Simulation summary

Q: What does HSE06 give for a sheet of InAlO3 (remark: doubtful)?
A: The CBM depth below vacuum is 7.14 eV.

Task: estimate the EAM (force field) result for the Pt-Cu-Al compound PtCu$_3$Al$_8$ (space group C222) (-1% biaxial strain in the (100) plane).
Answer: strain energy per atom 0.980 meV/atom and average in-plane stress (tensile positive) -0.979 GPa

Task: estimate the PET-OMat-S (machine-learned potential) result for zirconium tungsten carbide (ZrWC$_2$) (space group P-6m2) (-2% biaxial strain in the (0001) plane).
Answer: min. optical phonon freq. at Γ (imag. as negative) 150.4 cm^-1

Q: What does AM05 give for the Mn-Ni-Pd compound Mn$_4$Ni$_3$Pd (space group Im-3m) (on the lattice of Mn4Zn3Pd)?
A: The magnetic moment per atom is 0.00 μ_B/atom.

Q: What does PBE give for TiSiC$_2$ (space group P3m1) (+2% biaxial strain in the (0001) plane, other dimensions held)?
A: The average nearest-neighbour interatomic distance is 1.947 Å, the shortest C nearest-neighbour distance is 1.901 Å and the maximum distance from C to its first-shell neighbors is 2.144 Å.

Q: What does r2SCAN give for TaSi$_4$C$_5$ (space group R3m)?
A: The DOS near E$_F$ (about ±0.2 eV) is 0.245 states/eV per atom.

Task: estimate the PBEsol result for ordered Al$_{0.5}$Sc$_{0.5}$N (space group C2/m).
Answer: computed E$_g$ 0.69 eV

Q: What does PET-OMAD-S (machine-learned potential) give for lithium gold germanide (Li$_2$AuGe) (space group F-43m) (-0.8% uniaxial strain along [001])?
A: The volume per atom is 14.5 Å³/atom.
As measured, unstrained Li2AuGe (F-43m) has a volume of 14.68 Å³/atom (diffraction).

Q: What does PBEsol give for ordered Ge$_{0.1}$Si$_{0.9}$ (space group Imm2) (remark: doubtful)?
A: The m$_e$* is 0.25 m_0.

Task: estimate the PBEsol result for cadmium mercury zinc sulfide (CdHgZn$_2$S$_4$) (space group P3m1) (+1% biaxial strain in the (0001) plane).
Answer: orientationally averaged effective hole mass (harmonic average) 0.390 m_0, strain energy per atom 1.327 meV/atom and average in-plane stress (tensile positive) 1.071 GPa

Q: What does revPBE+D3(BJ) give for an isolated sheet of ordered InSe$_{0.5}$S$_{0.5}$?
A: The computed E$_g$ is 1.85 eV.

Task: estimate the HSE06@PBE result for an isolated sheet of ordered InTe$_{0.5}$Se$_{0.5}$ (remark: doubtful).
Answer: valence band maximum below the vacuum level 5.76 eV

Q: What does RPBE give for ordered Ga$_{0.75}$Al$_{0.25}$N (space group P-43m) (+1.6% biaxial strain in the (001) plane)?
A: The min. optical phonon freq. at Γ (imag. as negative) is 180.9 cm^-1.

Q: What does PBEsol give for molybdenum nickel phosphide (Mo$_2$Ni$_3$P) (space group P6$_3$/mmc) (-2.25% biaxial strain in the (10-10) plane, other dimensions held)?
A: The average nearest-neighbour interatomic distance is 2.362 Å, the shortest P nearest-neighbour distance is 2.238 Å and the maximum distance from P to its first-shell neighbors is 2.251 Å.

Q: What does PET-OMAD-S (machine-learned potential) give for TiNbGe$_2$Si$_2$ (space group C2)?
A: The E$_{form}$ is -0.56 eV atom⁻¹.

Task: estimate the PBE+D2 result for orthorhombic SiS2 (space group Ibam).
Answer: m$_e$* 0.91 m_0

Q: What does PBE+D3(BJ) give for WSTe (space group P-6m2) (+1.2% biaxial strain in the (0001) plane)?
A: The min. optical phonon freq. at Γ (imag. as negative) is 28.91 cm^-1.

Q: What does PBEsol give for CdSnSTe (space group P3m1)?
A: The density ρ is 5.040 g/cc, the average nearest-neighbour interatomic distance is 2.709 Å, the a-axis lattice constant is 4.147 Å, the lattice constant c is 8.645 Å and the avg. NN distance at the Sn site (4 neighbors) is 3.035 Å.

Task: estimate the HSE06@PBE result for BaSrZrSnO$_6$ (space group F-43m).
Answer: computed E$_g$ 6.15 eV

Task: estimate the LDA result for ordered Hf$_{0.25}$Zr$_{0.75}$O$_2$ (space group Pm) (+2.4% biaxial strain in the (001) plane, other dimensions held).
Answer: computed E$_g$ 4.12 eV

Task: estimate the r2SCAN result for copper cadmium tin oxide (Cu$_2$CdSnO$_4$) (space group C2/m) (+1.5% biaxial strain in the (001) plane).
Answer: volume per atom 14.2 Å³/atom

Task: estimate the PBE result for sodium manganese tin telluride (Na$_2$MnSnTe$_4$) (space group Cm) (+5.4% shear strain between [010] and [100]).
Answer: magnetic moment per atom 0.44 μ_B/atom

Task: estimate the PBE result for strontium hafnium tin oxide (Sr$_2$HfSnO$_6$) (space group I4/m).
Answer: computed E$_g$ 4.26 eV

Task: estimate the PET-OMAD-S (machine-learned potential) result for Ge$_2$Si (space group P3m1) (+1% uniaxial strain along [11-20]).
Answer: volume per atom 21.8 Å³/atom

Q: What does optB86b-vdW give for IrCu5 (space group R-3m) (at 1.5 GPa)?
A: The DOS near E$_F$ (about ±0.2 eV) is 0.594 states/eV per atom.

Task: estimate the PBEsol result for ordered ZnTe$_{0.75}$Se$_{0.25}$ (space group P-43m).
Answer: density ρ 5.661 g/cc, average nearest-neighbour interatomic distance 2.535 Å, a-axis lattice constant 5.964 Å and avg. NN distance at the Zn site (4 neighbors) 2.584 Å

Q: What does MACE-MPA-0 (machine-learned potential) give for epsilon-In$_2$S$_3$ (+2.4% biaxial strain in the (0001) plane, other dimensions held)?
A: The strain energy per atom is 14.40 meV/atom and the average in-plane stress (tensile positive) is 3.987 GPa.

Task: estimate the PET-OMat-S (machine-learned potential) result for the Nb-Mo compound Nb$_5$Mo$_3$ (space group R32).
Answer: volume per atom 17.7 Å³/atom

Task: estimate the rev-vdW-DF2 result for SnMoS4 (space group P3m1) (at 4 GPa).
Answer: a-axis lattice constant 3.423 Å, lattice constant c 11.12 Å, density ρ 5.047 g/cc, average nearest-neighbour interatomic distance 2.482 Å, shortest Sn nearest-neighbour distance 2.515 Å and maximum distance from Sn to its first-shell neighbors 2.520 Å

Task: estimate the revTPSS result for Li4Ag2ZnGa (space group R3m).
Answer: DOS near E$_F$ (about ±0.2 eV) 0.309 states/eV per atom

Task: estimate the PBE+D3(BJ) result for Mo$_4$S$_3$Se$_4$Te (space group Pm) (+1% uniaxial strain along [010]).
Answer: a-axis lattice constant 5.615 Å, unit-cell edge length b 3.287 Å, lattice constant c 12.60 Å, density ρ 6.592 g/cc, average nearest-neighbour interatomic distance 2.469 Å and shortest Se nearest-neighbour distance 2.522 Å

Q: What does PBE give for Ga2Al3As5 (space group I-4m2) (-1.6% biaxial strain in the (001) plane)?
A: The m$_e$* is 0.08 m_0.